With r²SCAN, we obtain for Ta2O5 (tantalum pentoxide) in Cmmm a theoretical energy band gap of 2.69 eV. When Ta2O5 (phase not stated) is measured, the band gap is 4.0 eV (approximate).

Calculations on the (010) facet of La2CdSi (lanthanum cadmium silicide) in Amm2 (6.8 Å film) with GGA-PBE yield a DOS near EF (about ±0.2 eV) of 1.283 states/eV per atom.

With LDA, we obtain for the point defect Br_Te in MoSeTe in P-3m1 (under +1.2% of biaxial strain in the (0001) plane (on the ordered crystal's own axes), 1 in 8) a theoretical HOMO-LUMO energy gap ΔEHL of 0.000 eV.

With LDA, we obtain for the (111) NaTl-type LiZn surface in Fd-3m (14.0 Å film) (remark: doubtful: it includes the strain energy of another functional's geometry) a surface energy of 0.85 J/m^2.

Calculations on RuNiSi2 (ruthenium nickel silicide) in P2_1 with r²SCAN (remark: doubtful: it includes the strain energy of another functional's geometry) yield a formation energy of -0.58 eV/atom.

Calculations on the point defect C_Si[0] (site 4 of 6) in Si2GeC in P1 (36-atom cell, from the pure elements) with MACE-MPA-0 (machine-learned potential) yield a ΔEf of 2.47 eV.

With MACE-MPA-0+D3(BJ) (machine-learned potential), we obtain for Bi4InSbTe9 in Cm a formation energy of -0.23 eV/atom.

With r²SCAN, we obtain for Nb3V3As2 (niobium vanadium arsenide) in R32 a formation energy of -0.42 eV/atom.

Calculations on the (100) surface of Sr2MgWO6 in I4/m (8.2 Å film) with HSE06@PBE yield a theoretical direct band gap of 3.722 eV. In experiments on bulk Sr2MgWO6 (I4/m), the optical gap is 3.6 eV (at room temperature, from the onset of optical absorption).

With GGA-PBE, we obtain for ordered Ge0.5Si0.5O2 in C2 a formation energy of -2.13 eV/atom.

Calculations on the (001) facet of Au-Ag compound Au3Ag2 in Immm (14.3 Å film) with GGA-PBE yield a work function Φ of 4.05 eV.

Calculations on the point defect V_Se[0] (site 3 of 4) in ordered Ta0.25Nb0.75Se2 in P2/m (24-atom cell, from the pure elements) with WC (remark: doubtful: it includes the strain energy of another functional's geometry) yield a ΔEf of 3.34 eV.

With SevenNet-l3i5 (machine-learned potential), we obtain for WMo2Ge4Si2 in C2/m a bulk elastic modulus of 188 GPa.

Calculations on the (001) facet of W-Mo compound WMo2 in Fmmm (13.3 Å film) with optB88-vdW yield a DOS near EF (about ±0.2 eV) of 0.777 states/eV per atom.

With r²SCAN+D3(BJ), we obtain for a neutral O interstitial in 2H-NbSe2 in P63/mmc (24-atom cell) a maximum displacement of a host atom from its unrelaxed position of 0.568 Å.

With PBE+D4, we obtain for the (110) surface of Si2N2O in Cmc21 (4.7 Å film) a theoretical energy band gap of 3.38 eV.

Calculations on the point defect C_N (next to 6 W) in TaW2Mo2N5 (tantalum tungsten molybdenum nitride) in P-6m2 (5% C) with GGA-PBE yield a DOS near EF (about ±0.4 eV) of 0.486 states/eV per atom.

With LDA, we obtain for SnSi5C6 in P31m a formation energy of -0.04 eV/atom.

With GGA-PBEsol, we obtain for ordered AuBr0.75Cl0.25 in Imm2 a density of 8.162 g/cm³, an average nearest-neighbor distance ⟨dNN⟩ of 2.365 Å, an a of 6.955 Å, a b lattice parameter of 7.045 Å, a c of 8.828 Å and a mean nearest-neighbour (NN) distance of chlorine for a coordination number of 2 of 2.295 Å.

With rev-vdW-DF2, we obtain for NbWS4 in Cm a DOS near EF (about ±0.2 eV) of 0.461 states/eV per atom.

With GGA-PBEsol, we obtain for the (110) facet of Mg-Cu-Sn compound MgCuSn in F-43m (10.9 Å film) (remark: doubtful) a DOS near EF (about ±0.2 eV) of 0.335 states/eV per atom.

With Stillinger-Weber (force field), we obtain for the (11-20) facet of CdZn2Se3 (cadmium zinc selenide) in P3m1 (8.3 Å film) a surface energy of 0.86 J/m^2.

Calculations on CsSbWO6 in Imma with PET-MAD-S 1.6+D3(BJ) (machine-learned potential) yield an atomic volume of 15.1 A^3/atom.

Calculations on Cr substituting for Sn in TiSnSe4 in P3m1 (1 in 4) with rVV10 yield an a of 3.731 Å, a c of 12.11 Å, a doped-site bond distance d_avg, averaged over the 6 nearest neighbours of 2.553 Å and a relative change in mean atomic volume of -3.488 %.

With GGA-PBE, we obtain for the point defect Ta_Zr in ordered Zr0.5Ti0.5Si2 in P2_1/m (1 in 4) an a of 7.200 Å, a b lattice parameter of 3.624 Å, a c of 7.281 Å, a doped-site bond distance d_avg, averaged over the 10 nearest neighbours of 2.755 Å and a relative change in mean atomic volume of -1.706 %.

Calculations on TaAsCl in R3m with PBE+D3(BJ) yield a DOS near EF (about ±0.2 eV) of 0.515 states/eV per atom and an avg. Fermi velocity vF of 3.770 10⁵ m/s.

With LDA, we obtain for the point defect Bi_Sn in ordered Sn0.125Ge0.875 in P3m1 (1 in 4) a substitution energy E_sub of 0.87 eV.

Calculations on a (0001)-oriented film of Ir-Ni compound Ir2Ni (about 13 Å thick ({111} on the underlying cubic axes)) with RPBE yield a work function Φ of 5.38 eV.

With GGA-PBE, we obtain for the point defect Te_W[0] in a sheet of WTe2 (tungsten ditelluride) (36-atom cell, W-rich) (remark: doubtful: it includes the strain energy of another functional's geometry) a ΔEf of 3.64 eV.

Calculations on the point defect W_Ta in alumotantite (aluminum tantalate) (1 in 8) with LDA yield a total spin moment ms of the cell of 1 μ_B and a maximum site-projected spin moment of 0.648 μ_B.

With GGA-PBEsol, we obtain for LuNi2B2C (lutetium nickel borocarbide) in I4/mmm a DOS near EF (about ±0.2 eV) of 0.508 states/eV per atom.

Calculations on the point defect N_O in stishovite (silica) (1 in 16) with r²SCAN yield a total spin moment ms of the cell of 0.999 μ_B.